Computed values

Task: estimate the GGA-PBE result for tetragonal GeSc2Te4 in #119 (remark: without LO-TO splitting).
Answer: highest-frequency Γ mode without LO–TO splitting 212 cm-1

Q: What does GGA-PBE give for AlCu in R-3m (+0.5% biaxial strain in the (10-10) plane)?
A: The DOS near E_F (about ±0.2 eV) is 0.316 states/eV per atom, the strain energy is 0.221 meV atom⁻¹ and the half-trace of the in-plane stress tensor (compression negative) is 0.658 GPa.

Task: estimate the r²SCAN result for trigonal LaLuO3 in #156 (+2% uniaxial strain along [0001]).
Answer: average volume per atom 14.8 A^3/atom

Task: estimate the GGA-PBE result for a two-dimensional structure of ordered HfS1.5Se0.5 (+1.5% uniaxial strain in its plane, at right angles to a shortest lattice vector) (remark: without LO-TO splitting).
Answer: highest-frequency Γ mode without LO–TO splitting 310 cm-1

Task: estimate the GGA-PBE result for monoclinic RbKHo2S4 in #12 (remark: doubtful).
Answer: directionally averaged hole effective mass (harmonic mean) 1.190 m₀

Task: estimate the GGA-PBEsol result for InBi in P63mc (remark: doubtful).
Answer: DOS near E_F (about ±0.2 eV) 0.061 states/eV per atom

Q: What does MACE-MPA-0 (machine-learned potential) give for trigonal Mg2Hg3Zn3S8 in #156 (+1% biaxial strain in the (0001) plane)?
A: The strain energy is 1.387 meV atom⁻¹ and the half-trace of the in-plane stress tensor (compression negative) is 0.940 GPa.

Q: What does r²SCAN give for VTaO4 in Cmc21 (remark: doubtful: it includes the strain energy of another functional's geometry)?
A: The formation enthalpy is -2.78 eV atom⁻¹.

Q: What does GGA-PBEsol give for CsCl-type LiAu (+1.5% shear strain between [001] and [110]) (remark: doubtful)?
A: The mean magnitude of the group velocity on the Fermi surface is 8.829 10⁵ m/s.

Task: estimate the GGA-PBEsol result for Cu2CoSnSe4 in I-42m (+2.4% biaxial strain in the (110) plane).
Answer: magnetic moment per atom 0.31 μB per atom

Task: estimate the r²SCAN result for trigonal SrGaGeH in #156.
Answer: bulk modulus K 53 GPa

Task: estimate the PET-OMat-S (machine-learned potential) result for rhombohedral ordered CdSe0.5Te0.5 in #160.
Answer: elastic stiffness c44 11.85 GPa

Q: What does LDA give for Pb2TiMnO6 in Fm-3m (remark: not the ground state)?
A: The largest local spin magnetic moment μ_spin is 2.394 μ_B.

Q: What does GGA-PBE give for Pb2SSe in P4/mmm (remark: doubtful: the gap is so narrow that the bands may be crossed or inverted)?
A: The calculated lowest direct bandgap is 0.104 eV.
Measurements on PbS0.5Se0.5 (alloy, Fm-3m) find a band gap of 0.33 eV (300 K).

Task: estimate the SevenNet-l3i5+D3(BJ) (machine-learned potential) result for rhombohedral InGaMgO4 in #160.
Answer: average volume per atom 11.8 A^3/atom

Q: What does LDA give for 2H-SiC in #186 (started as wurtzite)?
A: The average volume per atom is 10.3 A^3/atom.
In experiments on it, the volume is 10.34 Å³/atom (diffraction).

Q: What does GGA-PBEsol give for HfAgTeSe in R3m (at 8 GPa)?
A: The unit-cell edge length a is 3.600 Å, the unit-cell edge length c is 22.00 Å, the density is 9.946 g/cm3, the mean NN distance is 2.716 Å and the average distance from the Hf site to its 6 nearest neighbors is 2.734 Å.

Task: estimate the r2SCAN+SOC result for Mg6GaSb in P-6m2 (remark: doubtful: it includes the strain energy of another functional's geometry).
Answer: formation enthalpy -0.11 eV atom⁻¹

Task: estimate the r²SCAN result for orthorhombic CoAgSn2 in #31.
Answer: formation enthalpy 0.24 eV atom⁻¹

Q: What does HSE give for CrI2 in P21 (-3% uniaxial strain along [100])?
A: The largest local spin magnetic moment μ_spin is 3.796 μ_B.
When unstrained CrI2 (Cmc21) is measured, the ordered moment is 2.95 μB (for Cr, 8 K, time-of-flight neutron powder diffraction).

Q: What does LDA give for orthorhombic PtNiCu2Al4 in #47 (-1% biaxial strain in the (001) plane)?
A: The DOS near E_F (about ±0.2 eV) is 0.244 states/eV per atom.

Q: What does GFN1-xTB (tight binding) give for HfTi3O8 in C2/m (+0.8% uniaxial strain along [001])?
A: The directionally averaged hole effective mass (harmonic mean) is 0.816 m₀, the strain energy is 0.240 meV atom⁻¹ and the uniaxial stress (tension positive) is 1.006 GPa.

Q: What does PBE+D3(BJ) give for Al4TeSe2S in P3m1 (+2.25% shear strain between [1-100] and [0001])?
A: The mean NN distance is 2.471 Å, the min. Se–1NN distance is 2.463 Å and the longest Se bond length in the first coordination shell is 2.465 Å.

Q: What does GGA-PBE give for cubic Fe7Ni in #229 (-1.6% biaxial strain in the (111) plane)?
A: The unit-cell edge length a is 5.677 Å, the density is 8.165 g/cm3, the mean NN distance is 2.444 Å, the min. Fe–1NN distance is 2.444 Å, the longest Fe bond length in the first coordination shell is 2.501 Å and the ε_⊥ (normal to the (111) plane) is 0.984 %.

Q: What does GGA-PBE give for orthorhombic Ti5CN4 in #71 (-1.6% uniaxial strain along [001])?
A: The DOS near E_F (about ±0.2 eV) is 0.384 states/eV per atom, the strain energy is 3.728 meV atom⁻¹ and the uniaxial stress (tension positive) is -7.484 GPa.

Q: What does GGA-PBE give for orthorhombic HfRuSi2 in #51?
A: The formation enthalpy is -0.52 eV atom⁻¹.

Q: What does LDA give for tetragonal La2Ag2Ti3O10 in #139?
A: The unit-cell edge length a is 3.795 Å, the unit-cell edge length c is 27.84 Å, the density is 6.601 g/cm3 and the mean NN distance is 1.977 Å.
In experiments on La2Ag2Ti3O10 (I4/mmm), a = 3.825, c = 28.884 Å (diffraction).

Task: estimate the PBEsol+D3(BJ) result for tetragonal SrAgSF in #129 (-1.2% uniaxial strain along [001]).
Answer: calculated energy band gap 1.45 eV

Task: estimate the PW91+SOC result for orthorhombic SnSi3CGe3 in #38.
Answer: DOS near E_F (about ±0.2 eV) 0.240 states/eV per atom

Q: What does PBE+D3(BJ) give for Cu2ZnSnO4 in P4mm?
A: The formation enthalpy is -0.73 eV atom⁻¹.

Task: estimate the LDA result for rhombohedral Y3InN4 in #166 (-2.4% uniaxial strain along [0001]).
Answer: average volume per atom 13.4 A^3/atom

Q: What does LDA (VWN) give for Hf3NbO8 in Pm-3m (at 3 GPa)?
A: The calculated energy band gap is 0.00 eV.